Simulation summary

A neutral vacant copper site in trigonal Cu2 Ga1 In1 O4 (P3̄m1) (32-atom cell) was studied in DFT (PBE), where its average outward relaxation of the first-neighbor shell around the defect equals 0.066 Å and its maximum change in position of a host atom equals 0.087 Å. Within DFT (PBE), orthorhombic platinum digermanide (PtGe₂) (Pnnm) is found to have a density of electronic states g(E) within roughly 0.2 eV on either side of the Fermi level of 0.339 states/eV per atom. Within DFT-LDA, a neutral vacant tellurium site (3-fold site) in rhombohedral Ge1 Sb2 Se2 Te2 (R3m) (28-atom cell, from the pure elements) is found to have an E_form of 1.47 eV. In the lab, La1 Rb1 S2 (R-3m) shows an optical gap of 3.84 eV (at room temperature, from photoluminescence excitation spectra, on an Eu-doped single crystal). rhombohedral La1 Rb1 S2 (R3̄m) (under -2% of biaxial strain in the (0001) plane) was studied in PBE+D4, where its computed maximum gap around the Fermi energy equals 2.388 eV and its computed electronic gap between occupied and empty levels equals 2.388 eV. Measurements on H2NiO2 (P-3m1) find an ordered moment of 2 μB (beta, brucite type, powder, for Ni, neutron diffraction). Within LDA+U, H2NiO2 (P-3m1) is found to have a largest atomic spin magnetic moment of 1.702 μ_B. A neutral Ag vacancy (next to 10 Ag and 2 Li) in LiAg2 (P2/m) (24-atom cell) was studied in r2SCAN meta-GGA, where its density of electronic states g(E) within roughly 0.4 eV on either side of the Fermi level equals 0.264 states/eV per atom. triclinic Ga3 In1 P3 Sb1 (P1) was studied in HSE06@PBE, where its computed band gap equals 1.11 eV. Within rVV10, a (100)-oriented tetragonal Mg1 Te3 surface (P4̄2₁m) (15.5 Å film) (remark: doubtful: the cells may differ in a second way, such as a distortion that only some of them made, so their differences needn't come from the stated change) is found to have a WF of 4.99 eV. Within DFT (PBE), a sheet of 1T-HfSe2 (P-3m1) (1 layer) (remark: doubtful: it includes the strain energy of another functional's geometry) is found to have a formation enthalpy of -1.36 eV/atom. monoclinic Li2 N8 Pd2 Pt1 S1 (C2/m) was studied in RPBE (remark: doubtful: it includes the strain energy of another functional's geometry), where its formation enthalpy equals 0.91 eV/atom. A selenium atom occupying an antimony lattice site in gallium antimonide (GaSb) (1 in 16) was studied in DFT (PBE), where its lattice constant a equals 6.217 Å, its doped-site bond distance d_avg, averaged over the 4 nearest neighbours equals 2.660 Å and its lattice volume change on a per-atom basis equals -0.037 %. TaNbN2 (P3m1) was studied in PET-MAD-S 1.6 (machine-learned potential), where its formation enthalpy equals -1.30 eV/atom. Within DFT (PBEsol), an aluminum atom occupying a silicon lattice site in willemite-II silicon nitride (1 in 12) (remark: doubtful) is found to have a net μ_spin per cell of 0.995 μ_B. cubic Cs1 I3 Ti1 (Pm3̄m) was studied in RPBE (remark: doubtful: it includes the strain energy of another functional's geometry), where its formation enthalpy equals -0.90 eV/atom. Within MACE-MPA-0 (machine-learned potential), a sulfur atom occupying a phosphorus lattice site (site 1 of 3) in rhombohedral As1 Ga4 P3 (R3m) (1 in 12) is found to have a substitution energy E_sub of -0.13 eV. Within DFT-LDA, Al substituting for Ni in PtNi2 (P-3m1) (25% Al) is found to have a density of electronic states g(E) within roughly 0.4 eV on either side of the Fermi level of 1.159 states/eV per atom, a spin polarisation in the vicinity of the Fermi level of -37.67 %, a net μ_spin per cell of 1.36 μ_B and a largest atomic spin magnetic moment of 0.701 μ_B. Within PBE+D3(BJ), a 2D sheet of monoclinic Bi1 Sb1 Te3 (P2/m) (2 layers) is found to have a computed minimum direct band gap of 0.480 eV. Within DFT (PBEsol), a (112̄0)-oriented rhombohedral Al1 In1 O4 Zn1 surface (R3m) (8.2 Å film) is found to have an ionization potential of 6.03 eV. Within DFT (PBE), orthorhombic Ag4 Li4 O1 S3 (Imm2) (remark: doubtful: the cell and its end members may not have kept one structure) is found to have an E_mix (ref. LiAgO and LiAgS, both I4/mmm) of 37.14 meV atom⁻¹. Within DFT (PBE), a (110)-oriented tetragonal Al3 Au3 Ni2 surface (P4mm) (4.6 Å film) is found to have a density of electronic states g(E) within roughly 0.2 eV on either side of the Fermi level of 0.557 states/eV per atom. monoclinic Cr1 O12 Te1 W2 (Pm) was studied in PET-MAD-S 1.6 (machine-learned potential) (remark: doubtful: the cell and its end members may not have kept one structure), where its E_mix (ref. W₃CrO₁₂ and Te₃CrO₁₂, both Pmm2) equals -7.967 meV atom⁻¹. Within MACE-MPA-0 (machine-learned potential), a (100)-oriented tetragonal O4 Ru1 Ti1 surface (P4̄2₁m) (7.0 Å film) is found to have a surface energy σ of 0.95 J m-2. Within DFT (PBE), a hafnium atom occupying a calcium lattice site (14-fold site) in orthorhombic Ca2 Cd1 Ge1 (Fmmm) (12.5% Hf) is found to have a lattice constant a of 8.114 Å, a cell length b of 9.766 Å, a lattice parameter c of 10.03 Å, a doped-site bond distance d_avg, averaged over the 14 nearest neighbours of 3.333 Å and a lattice volume change on a per-atom basis of -3.699 %. Within PBE+D3(BJ), a 2D sheet of trigonal palladium thiophosphate (Pd₃P₂S₈) (P3̄m1) (2 layers) is found to have an electron band mass of 2.37 m_e.